First-principles data

PBE predicts that Ga2S2Te [I4/mmm, no. 139] has a density of states within about 0.2 eV of the Fermi level of 0.699 states/eV per atom.

PET-OMat-S (machine-learned potential) predicts that NbTa2C3 [C2/m, no. 12] (ε_[001] = +1.6%, uniaxial) has a volume of 11.4 Å³ per atom.

PBEsol gives Li2AuCl3 [P-3m1] a computed band gap of 1.38 eV.

RPBE predicts that NbYBa2O6 [Fm-3m, no. 225] (remark: without LO-TO splitting) has a highest zone-center phonon of 753 cm⁻¹. As measured, it has a highest zone-centre phonon of 806 cm⁻¹ (powder, Raman).

LDA gives FeMn [Pm-3m, no. 221] a magnetic moment of 1.44 μB per atom.

PBE predicts that PtS2 [P6_3mc, no. 186] has a computed smallest direct gap of 0.953 eV.

PBE gives a sheet of VSe2 a lattice constant a of 3.345 Å, a mean distance to the nearest neighbour of 2.494 Å and a height between the outermost atoms of 3.156 Å.

GFN1-xTB (tight binding) gives Ga4Al3P7 [R3m] (+2% biaxial strain in the (0001) plane) an energy relative to the unstrained cell of 7.982 meV/atom and a mean in-plane stress, positive in tension of 2.807 GPa.

PET-OMAD-S (machine-learned potential) gives Na2SnPbI6 [P4/mmm] (at 1.5 GPa) a lowest optical phonon at the zone centre (negative if imaginary) of -84.67 cm⁻¹.

PW91 gives AgScGe2O6 [R-3] a hole mass (harmonic mean over directions) of 1.966 m_e.

PBE predicts that RhAl3 [Pm-3m] (-2% uniaxial strain along [111]) has a density of states within about 0.2 eV of the Fermi level of 0.325 states/eV per atom, a mean Fermi velocity of 6.097 10⁵ m/s, an energy relative to the unstrained cell of 2.929 meV/atom and a uniaxial stress, positive in tension of -3.462 GPa.

PBEsol gives CuRb2SbCl6 [Fm-3m, no. 225] an electron effective mass of 0.36 electron masses.

PBE+D3(BJ) predicts that SnVTi2Se8 [P-3m1, no. 164] has a volume of 21.5 Å³ per atom.

MACE-MPA-0 (machine-learned potential) predicts that Ni2FeMn [Imm2, no. 44] has a formation energy of -0.03 eV per atom.

PET-MAD-S 1.6 (machine-learned potential) predicts that PtSe [F-43m] has an energy relative to the P42/m structure of 349.2 meV/atom.

PBE gives Nb2SrBaO6 [P4/mmm, no. 123] (biaxially strained by +2% in the (100) plane) a density of states within about 0.2 eV of the Fermi level of 0.273 states/eV per atom and a mean in-plane stress, positive in tension of 6.837 GPa.

PBE predicts that MgZn3O4 [P3m1] (+1.2% biaxial strain in the (0001) plane) (remark: without LO-TO splitting) has a highest zone-center phonon of 559 cm⁻¹.

PBE predicts that GeC4Si3 [P3m1] (at 5 GPa) has a lattice constant a of 3.106 Å, a lattice constant c of 10.44 Å, a density of 3.903 g/cm³, a mean distance to the nearest neighbour of 1.824 Å, a shortest distance from Si to its first shell of neighbours of 1.867 Å and a longest distance from Si to its first shell of neighbours of 1.909 Å.

r2SCAN gives hcp Co [P6_3/mmc, no. 194] a density of states within about 0.2 eV of the Fermi level of 0.723 states/eV per atom, a spin polarisation near the Fermi level of -68.59 % and a largest spin moment on one atom of 1.889 μB. Measurements on it find an ordered moment of 1.71 μB (powder, for Co).

r2SCAN gives NbHf5N6 [P-3m1, no. 164] (biaxially strained by +0.5% in the (0001) plane) a volume of 11.4 Å³ per atom.

RPBE gives a 2D sheet of GaGe2SbS5 (same cell size and shape as ScGe2SbS5) an electron effective mass of 0.19 electron masses.

LDA predicts that CaC2 [R-3m, no. 166] has a volume of 15.8 Å³ per atom. When CaC2 (P-1) is measured, the volume is 16.32 Å³/atom (diffraction).

r2SCAN predicts that elpasolite Cs2LiLaCl6 [Fm-3m] (remark: doubtful: it includes the strain energy of another functional's geometry) has a formation energy of -2.47 eV per atom.

PBE+U predicts that Mn2La2GeO9 [C2/m, no. 12] has a lattice constant a of 17.17 Å, a lattice constant b of 5.853 Å, a lattice constant c of 7.548 Å and a β of the conventional cell of 111.6 °.